Computed values

With PBE, we obtain for rutile TiO2 (P42/mnm) a volume of 10.7 Å³/atom. Experiment gives TiO2 (P42/mnm) a volume of 10.38 Å³/atom (diffraction).
Calculations on ZrVS₈ (P422) with PBE yield a volume of 19.0 Å³/atom.
Calculations on Pb₄HfNbTi₂O₁₂ (Amm2) with r2SCAN yield a volume of 13.3 Å³/atom.
With PBEsol, we obtain for WRu (Amm2) a volume of 14.6 Å³/atom.